C4H9B5La2O15 (Cc): calculated and measured properties

Volume: calculated: r2SCAN+rVV10 9.82 Å³/atom | measured: 10.03 Å³/atom (293 K, diffraction)